crystal  space group  system  theory  volume [Å³/atom]  measured
Li2 O3 Si1  Cmc21, orthorhombic  -  rigid-ion Morse (force field)  10  volume 9.84 Å³/atom (diffraction)
AlBN2  P3m1  -2.4% biaxial strain in the (10-10) plane  AM05  8  -